| Crystal | Symmetry | System | Method | Remark | net magnetization [μB per atom] | experimental value |
|---|---|---|---|---|---|---|
| SrCaCr2Bi4 | P4mm | - | rSCAN | not the ground state | 0.99 | - |
| cubic GeFe<sub>2</sub>O<sub>4</sub> | Fd-3m | alternating spin-up and spin-down (001) planes | PBE+U | - | 0.00 | - |
| Mn3FeGe4 | R3 | at 4 GPa | PBE | - | 0.88 | - |
| rhombohedral Ag<sub>7</sub>VO<sub>6</sub> | R3 | - | r2SCAN | - | 0.00 | - |
| tetragonal Fe<sub>6</sub>PtPd<sub>5</sub> | P4/mmm | - | LDA | - | 1.60 | - |
| rhombohedral ScBi<sub>2</sub>FeO<sub>6</sub> | R3 | - | r2SCAN+rVV10 | - | 0.50 | - |
| cubic Co<sub>3</sub>Fe | Pm-3m | - | rev-vdW-DF2 | - | 1.82 | - |
| monoclinic Fe<sub>2</sub>PtPdNi<sub>8</sub> | P2/m | - | PBEsol | - | 0.96 | - |
| cubic perovskite BaFeO<sub>3</sub> | - | (001)-plane biaxial strain: +0.5% | PBE | - | 0.70 | unstrained BaFeO3 (cubic perovskite, Pm-3m): saturation moment per atom 0.7 μB (powder, in a saturating field, magnetisation) |
| Mn3Co3GaGe | P4mm | - | optB86b-vdW | - | 1.20 | - |
| orthorhombic TiBrCl | Imma | - | LDA | - | 0.67 | - |
| tetragonal MnFe<sub>2</sub>Al | I4/mmm | - | LDA | - | 0.31 | MnFe2Al (Fm-3m): saturation moment per atom 0.295 μB (spontaneous magnetisation) |